Computed values

| Crystal | Symmetry | Theory | Calculated band gap [eV] | observed |
|---|---|---|---|---|
| BaHgSe2 | Pmc21 | r²SCANh | 1.7 | band gap = 1.56 eV (optical diffuse reflectance spectroscopy) |
| KY(TeO3)2 | Pnma | PBE | 3.2 | - |
| SiI4 | No. 205 | MS2 | 3.5 | - |
| barium nickel fluoride (BaNiF4) | No. 36 | PBE0 | 7.0 | - |